Calculated properties

| formula | symmetry | case | theory | result | experimental value |
|---|---|---|---|---|---|
| cristobalite-like germanium diselenide | I4̄2d, tetragonal | - | GGA-PBEsol | unit-cell edge length a 5.791 Å; lattice parameter c 9.603 Å | a = 5.731, c = 9.691 Å (powder X-ray diffraction) |
| SrGeN₂ | P2₁/c, monoclinic | - | HSE | unit-cell edge length a 5.978 Å; unit-cell edge length b 7.757 Å; lattice parameter c 5.619 Å | - |
| ZnCaBaSe₃ | Cmcm, orthorhombic | Sr-for-Ba substitution, on 1 of 6 sublattice sites | r²SCAN | unit-cell edge length a 4.227 Å; unit-cell edge length b 14.08 Å; lattice parameter c 11.05 Å; ⟨dNN⟩ (dopant site, 6-fold coordination) 3.260 Å; change in average atomic volume -0.786 % | - |
| IrBa₂O₄ | I4/mmm, tetragonal | Te-for-Ir substitution, on 1 of 5 sublattice sites | r²SCAN | unit-cell edge length a 4.064 Å; lattice parameter c 13.37 Å; ⟨dNN⟩ (dopant site, 6-fold coordination) 2.109 Å; change in average atomic volume 2.797 % | - |
| In₂Cu₄TiMg | P4/mmm, tetragonal | Pt-for-Cu substitution, on 1 of 16 sublattice sites | r²SCAN | unit-cell edge length a 4.449 Å; lattice parameter c 6.221 Å; ⟨dNN⟩ (dopant site, 14-fold coordination) 2.910 Å; change in average atomic volume 0.857 % | - |
| Al₆AuBa | P4/mmm, tetragonal | Sn-for-Al substitution (5-fold site), on 1 of 24 sublattice sites | r²SCAN | unit-cell edge length a 4.486 Å; lattice parameter c 8.519 Å; ⟨dNN⟩ (dopant site, 5-fold coordination) 2.795 Å; change in average atomic volume 1.164 % | - |
| Nb₈Ge | Fmmm, orthorhombic | - | r²SCAN | unit-cell edge length a 4.638 Å; unit-cell edge length b 9.814 Å; lattice parameter c 13.99 Å; density ρ 8.511 g/cm3; mean nearest-neighbour distance 2.815 Å; minimum distance between any two atoms 2.799 Å | - |
| BaPt2Al2 | I4/mmm | - | r²SCAN | unit-cell edge length a 4.240 Å; lattice parameter c 12.04 Å; density ρ 8.919 g/cm3; mean nearest-neighbour distance 2.697 Å; minimum distance between any two atoms 2.514 Å | - |
| SnTi₂ZrS₈ | P2/m, monoclinic | - | r²SCAN+D3(BJ) | unit-cell edge length a 6.146 Å; unit-cell edge length b 3.545 Å; lattice parameter c 11.63 Å | - |
| Si₄C | C2/m, monoclinic | - | r²SCAN | unit-cell edge length a 6.110 Å; unit-cell edge length b 3.528 Å; lattice parameter c 14.95 Å | - |
| Cu₄IrHf | F4̄3m, cubic | Sc-for-Hf substitution, on 1 of 4 sublattice sites | r²SCAN | unit-cell edge length a 6.796 Å; ⟨dNN⟩ (dopant site, 16-fold coordination) 2.858 Å; change in average atomic volume 0.180 % | - |
| Y₈CP₃S₄ | R3̄m, rhombohedral | - | r²SCAN | unit-cell edge length a 7.835 Å; lattice parameter c 19.30 Å | - |